HfV3O8 (space group No. 71); GGA-PBEsol; density of states N(E) averaged over approximately EF ± 0.4 eV 0.463 states/eV per atom; electron spin polarization in an energy window around EF 87.70 %; Hill shear modulus 108.6 GPa; isotropic Young's modulus in the Voigt–Reuss–Hill (VRH) scheme 282.6 GPa; ω_max(Γ) of the simulation cell 749.4 cm^-1; highest spin magnetic moment among all atomic sites 0.888 μ_B
Y2SiS (space group No. 12); optB88-vdW; density of states N(E) averaged over approximately EF ± 0.4 eV 0.250 states/eV per atom
ZrTiGe (space group No. 129); HSE; density of states N(E) averaged over approximately EF ± 0.4 eV 0.607 states/eV per atom; ω_max(Γ) of the simulation cell 340.6 cm^-1
Ti3AlCN MAX phase (space group No. 164); GGA-PBEsol; density of states N(E) averaged over approximately EF ± 0.4 eV 0.400 states/eV per atom; Hill shear modulus 135.3 GPa; isotropic Young's modulus in the Voigt–Reuss–Hill (VRH) scheme 323.2 GPa; C11 364.5 GPa; C12 75.42 GPa; C13 97.90 GPa [experiment: Ti3AlCN (312 MAX phase, P63/mmc): shear modulus 137 GPa; Ti3AlCN (alloy, P63/mmc): Young's modulus 330 GPa (300 K, resonant ultrasound spectroscopy)]
ordered V2Si0.25Ge0.75 (space group No. 89); TM; density of states N(E) averaged over approximately EF ± 0.4 eV 0.958 states/eV per atom
Co2AlSi (space group No. 123); HSE; density of states N(E) averaged over approximately EF ± 0.4 eV 0.192 states/eV per atom; electron spin polarization in an energy window around EF 26.19 %; ω_max(Γ) of the simulation cell 422.2 cm^-1; highest spin magnetic moment among all atomic sites 0.907 μ_B; E_mix (ref. CoSi and CoAl, both Pm-3m) -104.9 meV per atom
cubic perovskite BaNbO3 (space group Pm-3m); HSE; density of states N(E) averaged over approximately EF ± 0.4 eV 0.215 states/eV per atom
TiTaCN (space group No. 157); HSEsol; density of states N(E) averaged over approximately EF ± 0.4 eV 0.278 states/eV per atom
TaIr2 (space group No. 10); HSEsol; density of states N(E) averaged over approximately EF ± 0.4 eV 0.321 states/eV per atom
ordered Hf0.5Ti0.5GaSb (space group No. 74); HSE; density of states N(E) averaged over approximately EF ± 0.4 eV 0.601 states/eV per atom; ω_max(Γ) of the simulation cell 229.2 cm^-1; E_mix (ref. TiGaSb and HfGaSb, both P4/nmm) 19.77 meV per atom
Ta3Te4 (space group No. 176); HSE; density of states N(E) averaged over approximately EF ± 0.4 eV 0.278 states/eV per atom
TaV (space group No. 221), 1 + 1 superlattice; GGA-PBEsol; density of states N(E) averaged over approximately EF ± 0.4 eV 1.583 states/eV per atom; Drude plasma energy ħω_p averaged over directions 8.402 eV; product of resistivity and electron mean free path, averaged over directions 3.765 10⁻¹⁶ Ω m²
RuPd2PtGe2 (space group P-4m2); r²SCAN; density of states N(E) averaged over approximately EF ± 0.4 eV 0.666 states/eV per atom; ω_max(Γ) of the simulation cell 293.3 cm^-1
Pt3Pd6Tl2Cd (space group C2/m); r2SCAN+rVV10+SOC; density of states N(E) averaged over approximately EF ± 0.4 eV 0.760 states/eV per atom
V10AgAu (space group No. 12); LDA; density of states N(E) averaged over approximately EF ± 0.4 eV 1.206 states/eV per atom
TaNi3 (space group Fmmm); BEEF-vdW; density of states N(E) averaged over approximately EF ± 0.4 eV 0.469 states/eV per atom